Simulation summary

With r2SCAN, we obtain for Hf3ZrPb8 in Cm a density of states within about 0.4 eV of the Fermi level of 0.409 states/eV per atom, a highest zone-centre vibration of the computed cell of 152.1 cm⁻¹ and an energy of mixing from ZrPb2 and HfPb2 in the Cmcm structure of 0.203 meV/atom.
With HSE06, we obtain for HgMn3STe3 in Amm2 (remark: not the ground state) a volume of 30.9 Å³/atom.
With r2SCAN+D4, we obtain for GaSiSrZn$_2$ in #107 (+2.4% strain applied along the [100] axis) a volume of 19.5 Å³/atom.
Calculations on Pt4Se3S5 in Pm with rVV10 yield a density of 7.803 g/cm³, a mean distance to the nearest neighbour of 2.459 Å, a lattice constant a of 6.359 Å, a lattice constant b of 3.674 Å, a lattice constant c of 10.90 Å and a β of the conventional cell of 100.3 °.
With PET-OMat-S (machine-learned potential), we obtain for NaLiZnSnSe4 in Pc (remark: without LO-TO splitting) a highest zone-center phonon frequency of 316 cm-1.
Calculations on MoRu$_3$Si$_4$ in #146 with HSE06 yield an elastic constant C33 of 471.4 GPa, an elastic constant C44 of 66.73 GPa, a Poisson's ratio (Hill average) of 0.317, a longitudinal speed of sound in a polycrystal of 6.753 km/s, a transverse speed of sound in a polycrystal of 3.499 km/s and an elastic Debye temperature of 494.3 K.
With HSE06, we obtain for zinc blende GaSb a calculated smallest direct gap of 0.801 eV. When GaSb (F-43m) is measured, the band gap is 0.81 eV (zincblende, 4 K).
Calculations on ordered Mg$_{0.5}$Zn$_{0.5}$S$_{0.75}$Te$_{0.25}$ in #156 (at 2 GPa) with PET-MAD-S 1.6 (machine-learned potential) yield a lowest optical phonon at the zone centre (negative if imaginary) of 36.60 cm⁻¹.